DFT results

ZrS (zirconium sulfide) (No. 129), (110) plane strained biaxially by +3%
functional: vdW-DF3-opt2
average volume per atom: 19 Å³ per atom
measured: unstrained ZrS (P4/nmm): volume = 19.88 Å³/atom (diffraction)